## burnt lime (CaO), ε_[110] = -1.5%, uniaxial
rigid-ion Morse (force field) results
remark: without LO-TO splitting
highest zone-center phonon: 406 cm-1
measured: unstrained CaO (Fm-3m): highest zone-centre phonon 311 cm⁻¹

## Ruddlesden-Popper Ba₂RuO₄
HSE06 results
formation energy: -2.0 eV/atom

## YSc₂InN₄ [Pmmm, orthorhombic]
LAK results
remark: doubtful: it includes the strain energy of another functional's geometry
formation energy: -1.4 eV/atom

## LiAlC₂O₆ [R-3, rhombohedral]
PBEsol results
remark: doubtful
hole mass (harmonic mean over directions): 3.348 m_e

## In₃AlNAs₃ [Cm, monoclinic], using the In₃AlNP₃ cell parameters
r2SCAN results
lowest optical phonon at the zone centre (negative if imaginary): 29.43 cm⁻¹

## KIrO₂ [P6₃/mmc, hexagonal]
HLE16 results
remark: doubtful
electron effective mass: 8.11 m_e

## ZrTaSi [I4/mmm, tetragonal]
r2SCAN results
volume: 18 Å³/atom

## SrGaN [P4/nmm, tetragonal]
r2SCAN results
lowest optical phonon at the zone centre (negative if imaginary): 56.02 cm⁻¹